First-principles data

The (100) facet of PdAu₄Ag₃ (space group I4/mmm, #139) (8.1 Å film) was studied in HSE06 hybrid DFT, where its electron work function equals 4.60 eV.
The (001) surface of MgSi2O5 (space group Cmcm) (14.4 Å film) was studied in HSE06 hybrid DFT, where its conduction band minimum below the vacuum level equals 3.18 eV.
Within DFT-LDA, the (010) facet of Ba₃NF₃ (space group P2₁/m, #11) (10.0 Å film) is found to have an ionization potential of 1.67 eV.
Within AM05, substitutional silver on the platinum site (Ag_{Pt}) in SrMg₂PtSi (space group I4mm, #107) (1 in 5) (remark: doubtful: it includes the strain energy of another functional's geometry) is found to have a substitutional energy of 1.30 eV.
Within mBEEF, Hf4N5 (space group I4/m) is found to have a DOS near EF (about ±0.4 eV) of 0.181 states/eV per atom.
Within vdW-DF, a (110) surface slab of MgPd₂Cu (about 11 Å thick, with Mn for the outermost Cu) is found to have a DOS near EF (about ±0.2 eV) of 0.347 states/eV per atom and a largest atomic spin magnetic moment of 4.240 μB.
Within HSE06+D3, an atomically thin sheet of InSbSe (space group Pm, #6) (2 layers) is found to have a computed E_gap of 1.51 eV.
Within DFT (PBEsol), a neutral antimony vacancy defect (Vac_{Sb}) (site 2 of 2) in Ga₆P₃AsSb₂ (space group P3m1, #156) (36-atom cell, from the pure elements) (remark: doubtful) is found to have an E_f of 1.74 eV.
Within PET-MAD-S 1.6 (machine-learned potential), Na₂AgCl₃ (space group I4/mmm, #139) is found to have a G_VRH of 14.55 GPa, a VRH Young's modulus of 38.31 GPa, a second-order elastic constant C11 of 52.12 GPa, a second-order elastic constant C12 of 30.67 GPa, a second-order elastic constant C13 of 20.28 GPa and a second-order elastic constant C33 of 66.12 GPa.
Within DFT-LDA, neutral scandium on the indium site (Sc_{In}) (site 1 of 2) in YSc₃In₂N₆ (space group P3m1, #156) (48-atom cell, from the pure elements) (remark: doubtful: it includes the strain energy of another functional's geometry) is found to have an E_f of -4.34 eV.
The (110) surface of NiCu4 (space group I4/m) (7.9 Å film) was studied in HSE06 hybrid DFT, where its electron work function equals 4.28 eV.
A neutral cadmium vacancy defect (Vac_{Cd}) (site 1 of 3) in Cd₃HgZn₄S₈ (space group Pm, #6) (32-atom cell, from the pure elements) was studied in r2SCAN+SOC, where its E_f equals 4.09 eV.
Within r2SCAN meta-GGA, the (100) surface of CdZn4SSe4 (space group I-4m2) (4.0 Å film) is found to have a conduction band minimum below the vacuum level of 3.28 eV.
Within r2SCAN0, BaSbAsP (space group Cm) is found to have a volume per atom of 29.6 A^3/atom.
The (110) facet of Ta₄Mo₅ (space group I4/mmm, #139) (6.8 Å film) was studied in r2SCAN+SOC, where its electron work function equals 4.76 eV.
TiFePt₂ (space group I4/mmm, #139) was studied in HSE06 hybrid DFT (remark: doubtful: it includes the strain energy of another functional's geometry), where its E_form equals -0.92 eV per atom.
Within r2SCAN meta-GGA, a neutral platinum vacancy defect (Vac_{Pt}) (next to 1 Ge, 4 Pt and 5 Si) in Pt₇PdGe₃Si₅ (space group Pm, #6) (32-atom cell) is found to have a DOS near EF (about ±0.4 eV) of 0.252 states/eV per atom.
BaSr₅TiO₈ (space group P1, #1) (close pair) was studied in CAM-B3LYP, where its computed width of the largest electronic gap close to EF equals 7.202 eV and its computed electronic gap between occupied and empty levels equals 7.202 eV.
Within DFT (PBEsol), Hf₂CuGa (space group Fm3̄m, #225) is found to have a volume per atom of 17.0 A^3/atom.
Within r2SCAN meta-GGA, the (100) surface of Al4PAs2Sb (space group I-42m) (8.6 Å film) is found to have an ionization potential of 5.01 eV.
Within r2SCAN meta-GGA, substitutional magnesium on the indium site (Mg_{In}) (site 5 of 5) in In₅Al₂N₃As₄ (space group R3m, #160) (1 in 15) is found to have a substitutional energy of -0.80 eV.
The (111) facet of Rb₂ReI₆ (space group Fm3̄m, #225) (19.4 Å film) was studied in DFT (PBEsol) (remark: not the ground state), where its largest atomic spin magnetic moment equals 2.117 μB.
The (10-10) surface of Pt3Cu2 (space group P-3m1) (4.7 Å film) was studied in BEEF-vdW, where its DOS near EF (about ±0.2 eV) equals 1.013 states/eV per atom.
Within r2SCAN meta-GGA, TiCoSi (space group Pnma, #62) is found to have an a-axis length of 6.099 Å, a b of 3.693 Å, a lattice constant c of 6.821 Å, a ρ of 5.831 g cm⁻³, a mean nearest-neighbor separation of 2.380 Å and an average distance from Co to its 4 nearest neighbors of 2.287 Å. When it is measured, a = 6.1 Å (powder, Guinier X-ray diffraction, on the paper's own axes).
Within DFT (PBEsol), the (010) facet of SrZn₂Al₅ (space group Immm, #71) (7.3 Å film) is found to have an electron work function of 3.91 eV.
Within WC, neutral gallium on the magnesium site (Ga_{Mg}) in Sr₃Mg₂Au₄Ga₂ (space group P3̄m1, #164) (33-atom cell, from the pure elements) (remark: doubtful: it includes the strain energy of another functional's geometry) is found to have an E_f of 0.18 eV.
Substitutional gallium on the silicon site (Ga_{Si}) in NbSiSe (space group P4/nmm, #129) (1 in 8) was studied in rVV10, where its DOS near EF (about ±0.4 eV) equals 0.449 states/eV per atom.
Neutral rhodium on the gallium site (Rh_{Ga}) (12-fold site) in Rh₂Ga₅ (space group P1̄, #2) (28-atom cell, Ga-rich) was studied in WC (remark: doubtful: it includes the strain energy of another functional's geometry), where its E_f equals 2.15 eV.
A neutral Mo-on-Ir antisite in Mo2Ir3Rh3 (space group P-6m2) (24-atom cell) was studied in HISS, where its DOS near EF (about ±0.4 eV) equals 0.470 states/eV per atom.
Substitutional indium on the gallium site (In_{Ga}) (4-fold site) in Sr₂Au₄Ga₃Ge (space group C222, #21) (1 in 9) was studied in r2SCAN meta-GGA, where its DOS near EF (about ±0.4 eV) equals 0.391 states/eV per atom.
Within DFT (PBEsol), the (100) facet of TaW₆ (space group I4/mmm, #139) (7.9 Å film) is found to have a DOS near EF (about ±0.2 eV) of 1.041 states/eV per atom.
Within r2SCAN+rVV10, substitutional nickel on the silicon site (Ni_{Si}) in LaPdGa₂Si (space group C2, #5) (1 in 5) is found to have a DOS near EF (about ±0.4 eV) of 0.374 states/eV per atom.